rVV10 predicts that trigonal SeSnTe (P-3m1) (biaxial ε_∥ = -3%, (0001) plane) (remark: without LO-TO splitting) has a top optical phonon of 183 cm⁻¹. r2SCAN+D3(BJ) predicts that cubic I₄Sn (P-43m) (remark: without LO-TO splitting) has a top optical phonon of 204 cm⁻¹. PBEsol predicts that Ti3Ag (Pm-3n) (-1% biaxial strain in the (001) plane) (remark: without LO-TO splitting) has a top optical phonon of 305 cm⁻¹. HSE06 gives monoclinic GeY₅ (C2/m) (remark: without LO-TO splitting) a top optical phonon of 220 cm⁻¹. PET-OMAD-S (machine-learned potential) predicts that rhombohedral AuBa₂IO₂ (R-3m) (remark: without LO-TO splitting) has a top optical phonon of 565 cm⁻¹. r2SCAN predicts that orthorhombic Si₂Ta (Fddd) (remark: without LO-TO splitting) has a top optical phonon of 438 cm⁻¹. HSE06 gives tetragonal Ga₂Te₅ (I4/m) (+2.25% uniaxial deformation along [100]) (remark: without LO-TO splitting) a top optical phonon of 237 cm⁻¹. HSE06 predicts that hexagonal Br₂IK (P6₃/mmc) (remark: without LO-TO splitting) has a top optical phonon of 208 cm⁻¹. r2SCAN predicts that tetragonal Br₂Cl₄Cs₂Te (I4/mmm) (remark: without LO-TO splitting) has a top optical phonon of 264 cm⁻¹. r2SCAN predicts that orthorhombic MgSiSr (Pnma) (remark: without LO-TO splitting) has a top optical phonon of 282 cm⁻¹. r2SCAN predicts that rock salt InN (under biaxial strain of -2.4% in the (110) plane, other dimensions fixed) (remark: without LO-TO splitting) has a top optical phonon of 365 cm⁻¹. When InN (F-43m) is measured, the highest zone-centre phonon is 457 cm⁻¹ (film, Raman scattering). rVV10 gives monoclinic GeH₄ (C2/c) (under 8 GPa pressure) (remark: without LO-TO splitting) a top optical phonon of 2179 cm⁻¹. HSE06 predicts that B11 AgTi (P4/nmm) (+2.4% uniaxial deformation along [110]) (remark: without LO-TO splitting) has a top optical phonon of 316 cm⁻¹. r2SCAN predicts that orthorhombic InN₄Sc₂Y (Cmmm) (under biaxial strain of +1% in the (001) plane, other dimensions fixed) (remark: without LO-TO splitting) has a top optical phonon of 619 cm⁻¹. PET-OMat-S (machine-learned potential) predicts that Cd3ZnS3Se (R3m) (remark: without LO-TO splitting) has a top optical phonon of 268 cm⁻¹. PET-OMAD-S (machine-learned potential) gives tetragonal AlCu₄GaScTi (P4/mmm) (remark: without LO-TO splitting) a top optical phonon of 313 cm⁻¹. rVV10 predicts that α-OPb (+0.8% uniaxial deformation along [100]) (remark: without LO-TO splitting) has a top optical phonon of 387 cm⁻¹. MACE-MPA-0 (machine-learned potential) predicts that tetragonal AgSc₄Zr (P4/mmm) (remark: without LO-TO splitting) has a top optical phonon of 166 cm⁻¹. r2SCAN predicts that tetragonal As₄Ge₂HgMg (I-4) (remark: without LO-TO splitting) has a top optical phonon of 296 cm⁻¹. HSE06 predicts that tetragonal Br₅Cs₂MoO (I4mm) (remark: without LO-TO splitting) has a top optical phonon of 1021 cm⁻¹. SevenNet-0 (machine-learned potential) gives orthorhombic AuGaSSe (I2₁2₁2₁) (lattice parameters set to AgGaSSe values) (remark: without LO-TO splitting) a top optical phonon of 260 cm⁻¹. PBEsol predicts that tetragonal Au₂Nb₃ (I4/mmm) (under 3 GPa pressure) (remark: without LO-TO splitting) has a top optical phonon of 195 cm⁻¹. rVV10 gives monoclinic HLaSeTe (Pm) (remark: without LO-TO splitting) a top optical phonon of 2212 cm⁻¹. MACE-MPA-0 (machine-learned potential) predicts that L10 IrV (P4/mmm) (remark: without LO-TO splitting) has a top optical phonon of 218 cm⁻¹.